{"formula": "Zr3PtS4Te4", "sg": "Pm", "xc": "r2SCAN+D3(BJ)", "lattice constant a [Å]": 6.504, "lattice parameter b [Å]": 3.817, "c lattice constant [Å]": 12.56}
{"formula": "WMoTe4", "sg": "P-3m1", "xc": "rev-vdW-DF2", "lattice constant a [Å]": 3.535, "c lattice constant [Å]": 28.18}
{"formula": "CdSnO3", "sg": "Pnma", "xc": "DFT (PBE)", "lattice constant a [Å]": 5.675, "lattice parameter b [Å]": 8.037, "c lattice constant [Å]": 5.560, "calculated density [g/cm³]": 7.310, "average distance from each atom to its closest neighbor [Å]": 2.134, "smallest interatomic separation [Å]": 2.086, "experiment": "a = 5.575, b = 7.871, c = 5.459 Å (powder, on the paper's own axes), density 7.615 g/cm³ (perovskite type, X-ray cell volume)"}
{"formula": "Li2S (dilithium sulfide)", "sg": "#71", "case": "Bi_S defect, (110)-oriented, in-plane biaxial strain of +3.6%, 1 of 8 sites doped", "xc": "DFT (PBE)", "lattice constant a [Å]": 4.117, "lattice parameter b [Å]": 4.177, "c lattice constant [Å]": 5.907, "average nearest-neighbor distance at the 8-coordinate dopant site [Å]": 2.734, "ΔV_atom/V_atom [%]": 3.015}
{"formula": "GeSi5N8", "sg": "#6", "case": "O_N defect (site 1 of 8), 1 in every 16 substituted", "xc": "DFT (PBE)", "lattice constant a [Å]": 7.801, "lattice parameter b [Å]": 2.953, "c lattice constant [Å]": 7.891, "average nearest-neighbor distance at the 3-coordinate dopant site [Å]": 1.893, "ΔV_atom/V_atom [%]": 1.794}
{"formula": "Eu2AgCuP2", "sg": "#187", "xc": "DFT (PBEsol)", "lattice constant a [Å]": 4.157, "c lattice constant [Å]": 7.914}
{"formula": "PbSnSe2", "case": "nanosheet", "xc": "DFT (PBEsol)", "lattice constant a [Å]": 4.287, "average distance from each atom to its closest neighbor [Å]": 2.722, "distance between the outermost atomic planes [Å]": 2.757, "mean nearest-neighbour (NN) separation for selenium [Å]": 2.722}
{"formula": "Ga3PAsSb", "sg": "#44", "xc": "DFT-LDA", "lattice constant a [Å]": 4.025, "lattice parameter b [Å]": 4.027, "c lattice constant [Å]": 17.03, "calculated density [g/cm³]": 5.255, "average distance from each atom to its closest neighbor [Å]": 2.435, "smallest interatomic separation [Å]": 2.387}
{"formula": "TiNbC2", "sg": "P4/mmm", "xc": "DFT-LDA", "lattice constant a [Å]": 3.084, "c lattice constant [Å]": 4.344, "calculated density [g/cm³]": 6.621, "average distance from each atom to its closest neighbor [Å]": 2.172, "average distance between C and its 6 nearest neighbours [Å]": 2.178}
{"formula": "CaMnSi", "sg": "P4/nmm", "xc": "DFT (PBEsol)", "lattice constant a [Å]": 3.892, "c lattice constant [Å]": 7.574, "calculated density [g/cm³]": 3.563, "average distance from each atom to its closest neighbor [Å]": 2.568, "smallest interatomic separation [Å]": 2.364, "experiment": "a = 4.194 Å (300 K, powder X-ray diffraction)"}
{"formula": "LiCrSi2O6", "sg": "#15", "xc": "r2SCAN meta-GGA", "lattice constant a [Å]": 9.574, "lattice parameter b [Å]": 8.604, "c lattice constant [Å]": 5.286}
{"formula": "Ga2AlAs3", "sg": "#44", "xc": "DFT (PBE)", "lattice constant a [Å]": 4.066, "lattice parameter b [Å]": 12.18, "c lattice constant [Å]": 5.736, "calculated density [g/cm³]": 4.572, "average distance from each atom to its closest neighbor [Å]": 2.483, "smallest interatomic separation [Å]": 2.480}
{"formula": "CrF3", "sg": "R-3c", "case": "Co substituting for Cr, 1 in 8", "xc": "DFT (PBEsol)", "lattice constant a [Å]": 4.891, "c lattice constant [Å]": 13.14, "average nearest-neighbor distance at the 6-coordinate dopant site [Å]": 1.870, "ΔV_atom/V_atom [%]": -2.090}
{"formula": "BiTaSe4", "sg": "P-6m2", "case": "Pb substituting for Bi, under -1.5% of biaxial strain in the (0001) plane, 1 in 4", "xc": "PBE+D3(BJ)", "lattice constant a [Å]": 3.503, "c lattice constant [Å]": 13.37, "average nearest-neighbor distance at the 6-coordinate dopant site [Å]": 2.913, "ΔV_atom/V_atom [%]": 0.600}
{"formula": "NbSnS2Se2", "sg": "P3m1", "case": "Fe substituting for Nb, 1 in 4", "xc": "rev-vdW-DF2", "remark": "doubtful", "lattice constant a [Å]": 3.599, "c lattice constant [Å]": 12.05, "average nearest-neighbor distance at the 6-coordinate dopant site [Å]": 2.440, "ΔV_atom/V_atom [%]": -0.901}
{"formula": "NaAg4Cl5", "sg": "#2", "xc": "DFT (PBE)", "lattice constant a [Å]": 4.003, "lattice parameter b [Å]": 6.865, "c lattice constant [Å]": 8.876, "calculated density [g/cm³]": 4.719, "average distance from each atom to its closest neighbor [Å]": 2.797, "average distance between Na and its 6 nearest neighbours [Å]": 2.839}
{"formula": "Sn4S3Se5", "sg": "#1", "xc": "PBE+D3(BJ)", "lattice constant a [Å]": 3.774, "lattice parameter b [Å]": 6.533, "c lattice constant [Å]": 12.43}
{"formula": "TiPtSe2Te2", "sg": "#164", "case": "Rh_Pt defect, 1 in every 4 substituted", "xc": "r2SCAN+D3(BJ)", "lattice constant a [Å]": 3.774, "c lattice constant [Å]": 11.68, "average nearest-neighbor distance at the 6-coordinate dopant site [Å]": 2.621, "ΔV_atom/V_atom [%]": -0.616}
{"formula": "WAl12", "sg": "#204", "case": "Ta_W defect, 1 in every 4 substituted", "xc": "DFT (PBE)", "lattice constant a [Å]": 7.610, "average nearest-neighbor distance at the 12-coordinate dopant site [Å]": 2.761, "ΔV_atom/V_atom [%]": 0.716}
{"formula": "Li2InFeO4", "sg": "F222", "case": "Co substituting for Fe, 1 in 4", "xc": "DFT (PBE)", "lattice constant a [Å]": 5.969, "lattice parameter b [Å]": 5.975}
{"formula": "dhcp aluminium", "sg": "#194", "xc": "r2SCAN meta-GGA", "lattice constant a [Å]": 2.822, "c lattice constant [Å]": 9.278, "calculated density [g/cm³]": 2.801, "average distance from each atom to its closest neighbor [Å]": 2.822, "smallest interatomic separation [Å]": 2.822, "experiment": "Al (cubic, Fm-3m): density 2.7 g/cm³ (293 K)"}
{"formula": "wurtzite AlN", "sg": "P63mc", "case": "C substituting for N, under -0.5% of biaxial strain in the (0001) plane, 5.56% C", "xc": "DFT (PBEsol)", "lattice constant a [Å]": 3.098, "c lattice constant [Å]": 5.038, "average nearest-neighbor distance at the 4-coordinate dopant site [Å]": 1.949, "ΔV_atom/V_atom [%]": 0.791}
{"formula": "NbSi3C4", "sg": "#156", "case": "P_C defect (site 2 of 4), 1 in every 16 substituted", "xc": "DFT (PBE)", "lattice constant a [Å]": 3.169, "c lattice constant [Å]": 10.85, "average nearest-neighbor distance at the 3-coordinate dopant site [Å]": 2.192, "ΔV_atom/V_atom [%]": 3.258}
{"formula": "PtNi2", "sg": "#164", "xc": "DFT (PBEsol)", "lattice constant a [Å]": 2.629, "c lattice constant [Å]": 6.154, "calculated density [g/cm³]": 14.08, "average distance from each atom to its closest neighbor [Å]": 2.485, "smallest interatomic separation [Å]": 2.418}
{"formula": "Hf4C3N", "sg": "#166", "xc": "r2SCAN meta-GGA", "lattice constant a [Å]": 3.260, "c lattice constant [Å]": 31.89}
{"formula": "SiGe", "sg": "#160", "case": "Ga_Si defect (next to 1 Ge and 3 Si), biaxially strained by +0.5% in the (0001) plane ({111} in cubic notation), substituted fraction 1/16", "xc": "DFT (PBEsol)", "lattice constant a [Å]": 7.875, "c lattice constant [Å]": 9.597, "ΔV_atom/V_atom [%]": 0.131}
{"formula": "SnGe4Si", "sg": "#156", "case": "Sb_Sn defect, 1 in every 4 substituted", "xc": "DFT (PBEsol)", "lattice constant a [Å]": 4.099, "c lattice constant [Å]": 10.07, "average nearest-neighbor distance at the 4-coordinate dopant site [Å]": 2.642, "ΔV_atom/V_atom [%]": 0.709}
{"formula": "Ti2PBr", "sg": "#187", "xc": "DFT (PBE)", "lattice constant a [Å]": 3.349, "c lattice constant [Å]": 7.047, "calculated density [g/cm³]": 5.011, "average distance from each atom to its closest neighbor [Å]": 2.544, "smallest interatomic separation [Å]": 2.466}
{"formula": "InB2N3", "sg": "#36", "case": "Be_B defect (site 2 of 2), 1 in every 16 substituted", "xc": "DFT (PBEsol)", "lattice constant a [Å]": 2.773, "lattice parameter b [Å]": 16.18, "c lattice constant [Å]": 4.465, "average nearest-neighbor distance at the 4-coordinate dopant site [Å]": 1.758, "ΔV_atom/V_atom [%]": 0.879}
{"formula": "VN", "sg": "Fm-3m", "xc": "DFT-LDA", "lattice constant a [Å]": 4.047, "calculated density [g/cm³]": 6.510, "average distance from each atom to its closest neighbor [Å]": 2.023, "average distance between N and its 6 nearest neighbours [Å]": 2.023, "experiment": "a = 4.128 Å (diffraction), density 6.11 g/cm³ (cubic)"}
{"formula": "LiCrS2", "sg": "#12", "xc": "DFT (PBEsol)", "lattice constant a [Å]": 5.828, "lattice parameter b [Å]": 3.448, "c lattice constant [Å]": 5.984}
{"formula": "WGeSi", "sg": "#8", "xc": "r2SCAN meta-GGA", "lattice constant a [Å]": 8.627, "lattice parameter b [Å]": 3.268, "c lattice constant [Å]": 12.66}